{"compound": "orthorhombic Zr6IrCu5", "space_group": "#65", "system": "(010) slab, 13.6 Å film", "method": "r²SCAN+SOC", "remark": "doubtful: it includes the strain energy of another functional's geometry", "surface formation energy [J/m²]": 1.70}
{"compound": "Pd9NiIn2", "space_group": "P4/mmm", "system": "Cu substituting for Pd (site 3 of 4), 1 in 18", "method": "HISS", "remark": "doubtful", "spin polarization near E_F [%]": -28.89, "total magnetic moment per cell [Bohr magnetons]": 4.055, "maximum local spin moment [Bohr magnetons]": 1.028}
{"compound": "tetragonal W2Mo", "space_group": "#139", "system": "(001) slab, 9.4 Å film", "method": "r²SCAN+SOC", "DOS near E_F (about ±0.2 eV) [states/eV per atom]": 1.033}
{"compound": "BaSeAs2O8", "space_group": "C2/m", "method": "DFT-PBEsol", "volume per atom [Å³/atom]": 15.0}
{"compound": "ordered GaTe0.5S0.5", "system": "neutral S vacancy (VS) in a sheet, 32-atom cell", "method": "hybrid DFT (HSE06)", "E_vac − E_CBM [eV]": 4.44}
{"compound": "triclinic Co2S25", "space_group": "#1", "system": "far pair", "method": "TASK", "remark": "doubtful: the moment doesn't fit the electron count, so bands are partly filled on this k-mesh", "total magnetic moment per cell [Bohr magnetons]": 2.17, "maximum local spin moment [Bohr magnetons]": 1.935}
{"compound": "YHSe2", "system": "2D slab", "method": "HSEsol", "calculated largest spacing between adjacent energy levels near the Fermi level [eV]": 2.622, "calculated energy separation between the highest filled and lowest empty states [eV]": 2.622}
{"compound": "hexagonal HfZrCGe", "space_group": "#187", "method": "TM", "DOS near E_F (about ±0.4 eV) [states/eV per atom]": 0.363}
{"compound": "hexagonal ordered MoSe1.5Te0.5", "space_group": "#187", "system": "Cl dopant on a Te site (ClTe), 1 in 6", "method": "HSE06+D3(BJ)", "calculated largest spacing between adjacent energy levels near the Fermi level [eV]": 0.810, "calculated energy separation between the highest filled and lowest empty states [eV]": 0.000, "maximum local spin moment [Bohr magnetons]": 0.185, "observed": "MoSe1.5Te0.5 (alloy, P63/mmc): optical gap 1.42 eV (1 layer, photoluminescence peak)"}
{"compound": "Ni4CuRhAl8", "space_group": "Cmmm", "method": "PET-OMat-S (machine-learned potential)", "volume per atom [Å³/atom]": 13.9}
{"compound": "monoclinic Ca3EuP2Br2", "space_group": "#6", "method": "DFT (r2SCAN)", "maximum local spin moment [Bohr magnetons]": 6.554, "energy of mixing ΔE_mix (reference states: Eu2PBr and Ca2PBr, both in space group R-3m) [meV/atom]": 7.207}
{"compound": "monoclinic Au3In2Sb", "space_group": "#12", "system": "neutral H interstitial (H(i)), 36-atom cell", "method": "hybrid DFT (HSE06)", "remark": "doubtful", "DOS near E_F (about ±0.4 eV) [states/eV per atom]": 0.322}
{"compound": "hexagonal Ti2Cu3Al", "space_group": "#194", "system": "neutral Ti vacancy (VTi), 36-atom cell", "method": "r²SCAN+D3(BJ)-ATM", "DOS near E_F (about ±0.4 eV) [states/eV per atom]": 0.640, "spin polarization near E_F [%]": 10.93, "total magnetic moment per cell [Bohr magnetons]": 14.81, "maximum local spin moment [Bohr magnetons]": 1.154}
{"compound": "BaRhIrSn2", "space_group": "P4/nmm", "system": "Ag substituting for Rh, 10% Ag", "method": "hybrid DFT (HSE06)", "DOS near E_F (about ±0.4 eV) [states/eV per atom]": 0.526}
{"compound": "orthorhombic CaY2Se4", "space_group": "#74", "system": "(110) slab, 5.8 Å film", "method": "HSEsol+SOC", "E_vac − E_CBM [eV]": 3.03}
{"compound": "tetragonal La2Pd2Te", "space_group": "#127", "system": "(100) slab, 11.7 Å film", "method": "DFT (r2SCAN)", "work function [eV]": 2.56}
{"compound": "cubic Ir7In", "space_group": "#225", "system": "neutral B interstitial (B(i)), 32-atom cell", "method": "hybrid DFT (HSE06)", "DOS near E_F (about ±0.4 eV) [states/eV per atom]": 0.550}
{"compound": "Ti8C4N", "space_group": "R-3m", "system": "W substituting for Ti (4-fold site), 1 in 16", "method": "DFT-PBEsol", "unit-cell parameter a [Å]": 6.043, "lattice parameter c [Å]": 14.55, "average nearest-neighbor distance at the 4-coordinate dopant site [Å]": 2.103, "change in average atomic volume [%]": -0.557}
{"compound": "monoclinic Ga5Al3N4P4", "space_group": "#6", "system": "As dopant on a P site (AsP) (site 2 of 4), 1 in 8", "method": "PBE0", "calculated largest spacing between adjacent energy levels near the Fermi level [eV]": 0.707, "calculated energy separation between the highest filled and lowest empty states [eV]": 0.707}
{"compound": "tetragonal Ti2Ir2Au", "space_group": "#127", "system": "neutral interstitial Ir (Ir(i)), 30-atom cell, from the pure elements", "method": "SevenNet-l3i5 (machine-learned potential)", "E_form [eV]": 2.27}
{"compound": "Zn4CdS4Se", "space_group": "I-4", "method": "Stillinger-Weber (force field)", "θ_D^el [K]": 321.6}
{"compound": "ZrO2", "space_group": "Pca21", "system": "Re substituting for Zr, 1 in 8", "method": "rMS-RPBEl", "remark": "doubtful: it includes the strain energy of another functional's geometry", "substitution energy E_sub [eV]": 8.24}
{"compound": "orthorhombic BaSnS3", "space_group": "#62", "method": "DFT-PBEsol", "calculated smallest valence-to-conduction band gap at the same k-point [eV]": 1.002}
{"compound": "monoclinic Ga6N5Sb", "space_group": "#6", "system": "neutral Cu interstitial (Cu(i)), 24-atom cell, from the pure elements", "method": "DFT (r2SCAN)", "E_form [eV]": 2.68}